| crystal | symmetry | case | method | remark | result | experiment |
|---|---|---|---|---|---|---|
| In2Al2As3P | Fmm2 | - | HSE03 | - | theoretical maximum gap around the Fermi energy 1.528 eV; theoretical E_gap (HOMO-LUMO) 1.528 eV | - |
| As2FeAlO6 | R3m | neutral As-on-Fe antisite, 40-atom cell | DFT-PBEsol | - | theoretical maximum gap around the Fermi energy 0.276 eV; theoretical E_gap (HOMO-LUMO) 0.216 eV | - |
| IGZO (InGaZnO4) | R3m | neutral antisite gallium on the zinc sublattice (Ga_Zn), 28-site supercell | DFT (LDA) | - | theoretical maximum gap around the Fermi energy 1.452 eV; theoretical E_gap (HOMO-LUMO) 0.000 eV | undoped InGaZnO4 (R-3m): band gap = 3.27 eV (powder, optical gap) |
| herzenbergite (tin monosulfide) | - | substitutional gallium impurity at the tin site (Ga_Sn), Ga doping level: 6.25% | DFT (LDA) | doubtful | theoretical maximum gap around the Fermi energy 0.390 eV; theoretical E_gap (HOMO-LUMO) 0.000 eV | undoped SnS (orthorhombic, Pnma): band gap = 1.11 eV (single crystal, 77 K, indirect, optical absorption) |
| AgCuO | Cmme | - | DFT-HSE06 | - | theoretical maximum gap around the Fermi energy 1.510 eV; theoretical E_gap (HOMO-LUMO) 1.510 eV | - |
| ordered CsCl0.5I0.5 | R-3m | - | DFT-r2SCAN | - | theoretical maximum gap around the Fermi energy 4.700 eV; theoretical E_gap (HOMO-LUMO) 4.700 eV | - |
| ordered Mg0.8Zn0.2O | R-3m | substitutional fluorine impurity at the oxygen site (F_O) (site 3 of 3), F doping level: 20% | PBE+D4 | - | theoretical maximum gap around the Fermi energy 0.586 eV; theoretical E_gap (HOMO-LUMO) 0.000 eV | - |
| MgHgZn2S4 | P3m1 | neutral mercury-site vacancy (V_Hg), 32-site supercell | DFT-r2SCAN | doubtful | theoretical maximum gap around the Fermi energy 1.761 eV | - |
| Ba2SrTi3O9 | Pm | - | DFT-HSE06 | - | theoretical maximum gap around the Fermi energy 3.640 eV; theoretical E_gap (HOMO-LUMO) 3.640 eV | - |
| wurtzite-derived magnesium germanium nitride | - | - | WC | - | theoretical maximum gap around the Fermi energy 2.888 eV; theoretical E_gap (HOMO-LUMO) 2.888 eV | MgGeN2 (Pna21): band gap = 4.28 eV (film, optical transmittance) |
| zirconia (ZrO2) | P42/nmc | substitutional niobium impurity at the zirconium site (Nb_Zr), site fraction 1/8 | DFT-PBEsol | - | theoretical maximum gap around the Fermi energy 3.433 eV; theoretical E_gap (HOMO-LUMO) 0.000 eV | undoped ZrO2 (tetragonal, P42/nmc): band gap = 5.8 eV |
| GeSi2N4 | P21/m | neutral Cu interstitial, 28-atom cell | DFT-PBE | doubtful: the moment doesn't fit the electron count, so bands are partly filled on this k-mesh | theoretical maximum gap around the Fermi energy 1.714 eV; theoretical E_gap (HOMO-LUMO) 0.000 eV | - |
| Al2AsPO8 | I-4 | neutral oxygen-site vacancy (V_O) (site 4 of 4), 24-site supercell | HSE06@PBE | - | theoretical maximum gap around the Fermi energy 6.341 eV; theoretical E_gap (HOMO-LUMO) 6.341 eV | - |
| rock-salt cesium hydride | Fm-3m | substitutional rubidium impurity at the cesium site (Rb_Cs), site fraction 1/27 | HSE06@PBE | - | theoretical maximum gap around the Fermi energy 3.182 eV; theoretical E_gap (HOMO-LUMO) 3.182 eV | CsH (Fm-3m): band gap = 4.4 eV (at zero pressure) |
| BaMn2Sb2 | I4/mmm | neutral hydrogen interstitial defect (H_i), 25-site supercell | PBE0 | - | theoretical maximum gap around the Fermi energy 1.044 eV; theoretical E_gap (HOMO-LUMO) 1.044 eV; net spin magnetic moment per cell 1 μB; highest spin magnetic moment among all atomic sites 4.354 μB | undoped BaMn2Sb2 (tetragonal ThCr2Si2-type, I4/mmm): band gap = 0.41 eV (four-probe electrical resistivity) |
| ordered Cd0.5Zn0.5Se | R3m | neutral antisite cadmium on the zinc sublattice (Cd_Zn), biaxially strained by +2% in the (0001) plane ({111} in cubic notation), cell of 28 atoms | PBE+D3 | - | theoretical maximum gap around the Fermi energy 0.764 eV; theoretical E_gap (HOMO-LUMO) 0.764 eV | undoped Cd0.5Zn0.5Se (alloy, F-43m): band gap = 2.1 eV (experimental value quoted from Adachi's 2009 compilation) |
| α-PbO2-type germanium dioxide | Pbcn | - | mBJ | - | theoretical maximum gap around the Fermi energy 3.852 eV; theoretical E_gap (HOMO-LUMO) 3.852 eV | GeO2 (rutile, P42/mnm): band gap = 4.68 eV |
| ordered In1.5Al0.5O3 | R3 | neutral hydrogen interstitial defect (H_i), 40-site supercell | DFT-PBEsol | - | theoretical maximum gap around the Fermi energy 1.616 eV; theoretical E_gap (HOMO-LUMO) 0.000 eV | - |
| Be4TeO7 | F-43m | - | RPBE | - | theoretical maximum gap around the Fermi energy 2.465 eV; theoretical E_gap (HOMO-LUMO) 1.372 eV | - |
| SiC7 | P-43m | substitutional germanium impurity at the carbon site (Ge_C) (next to 3 C and 1 Si), site fraction 1/28 | DFT-HSE06 | - | theoretical maximum gap around the Fermi energy 2.829 eV; theoretical E_gap (HOMO-LUMO) 2.829 eV | - |
| ordered AlP0.5As0.5 | P3m1 | - | PBE+D3(BJ) | - | theoretical maximum gap around the Fermi energy 1.704 eV; theoretical E_gap (HOMO-LUMO) 1.704 eV | - |
| Ga2AsP | P3m1 | neutral P-on-As antisite (site 1 of 3), 36-atom cell | HSE06@PBE | - | theoretical maximum gap around the Fermi energy 1.792 eV; theoretical E_gap (HOMO-LUMO) 1.792 eV | undoped Ga2AsP (alloy, F-43m): band gap = 2.0 eV (300 K) |
| K4CdP2 | R-3m | neutral potassium-site vacancy (V_K) (9-fold site), 28-site supercell | DFT (LDA) | - | theoretical maximum gap around the Fermi energy 0.884 eV; theoretical E_gap (HOMO-LUMO) 0.000 eV | - |
| ordered Ga0.6Al0.4As | Cm | substitutional mercury impurity at the gallium site (Hg_Ga) (site 2 of 2), site fraction 1/9 | DFT-PBE | - | theoretical maximum gap around the Fermi energy 0.524 eV; theoretical E_gap (HOMO-LUMO) 0.000 eV | Ga0.6Al0.4As (alloy, F-43m): band gap = 1.92 eV (film, 296 K, band-edge photoluminescence peak energy, composition by AES) |
| Mg2CdZnO4 | P3m1 | neutral cadmium-site vacancy (V_Cd), 32-site supercell | DFT-HSE06 | - | theoretical maximum gap around the Fermi energy 1.488 eV; theoretical E_gap (HOMO-LUMO) 0.585 eV; net spin magnetic moment per cell 2 μB; highest spin magnetic moment among all atomic sites 0.548 μB | - |
| ordered In0.75Al0.25N | P3m1 | neutral nitrogen-site vacancy (V_N) (site 1 of 4), 32-site supercell | DFT-r2SCAN | - | theoretical maximum gap around the Fermi energy 1.099 eV; theoretical E_gap (HOMO-LUMO) 0.000 eV | - |
| aluminum antimonide (AlSb) | - | - | HSE06@PBE | - | theoretical maximum gap around the Fermi energy 1.805 eV; theoretical E_gap (HOMO-LUMO) 1.805 eV | band gap = 1.6 eV (300 K) |
| Ag4BrI3 | P3m1 | Te substituting for I (site 1 of 3), 1 in 12 | PBE+D3(BJ) | - | theoretical maximum gap around the Fermi energy 0.909 eV; theoretical E_gap (HOMO-LUMO) 0.000 eV | - |
| ordered Sc0.5In0.5N | Pmm2 | - | DFT-r2SCAN | - | theoretical maximum gap around the Fermi energy 1.805 eV; theoretical E_gap (HOMO-LUMO) 1.805 eV | - |
| ordered Ga0.875Al0.125As | Pm | neutral arsenic-site vacancy (V_As) (site 6 of 6), 32-site supercell | DFT-r2SCAN | doubtful: a missing or small moment may come from starting with too little spin, or none | theoretical maximum gap around the Fermi energy 0.496 eV | - |
| Cd3ZnSe2Te2 | P3m1 | neutral antisite cadmium on the selenium sublattice (Cd_Se) (next to 3 Cd and 1 Zn), 32-site supercell | HSE06@PBE | - | theoretical maximum gap around the Fermi energy 0.465 eV | - |
| Sc3AlIn2N6 | P31m | neutral antisite aluminum on the indium sublattice (Al_In), 36-site supercell | DFT-PBEsol | - | theoretical maximum gap around the Fermi energy 1.718 eV; theoretical E_gap (HOMO-LUMO) 1.718 eV | - |